inverse Heusler CoFe2Ge by GGA-PBE → net spin moment 1.3 μ_B/atom; vs expt.: saturation moment per atom 1.35 μB (polycrystal, 5 K, SQUID magnetometry at 5 T)
BrEuH2O2 (P21/m, no. 11) by r2SCAN+rVV10 → calculated density 5.72 g/cm³, energy relative to competing phases -43 meV/atom, E_coh 4.33 eV/atom, Fermi-level density of states 0.28 per eV per atom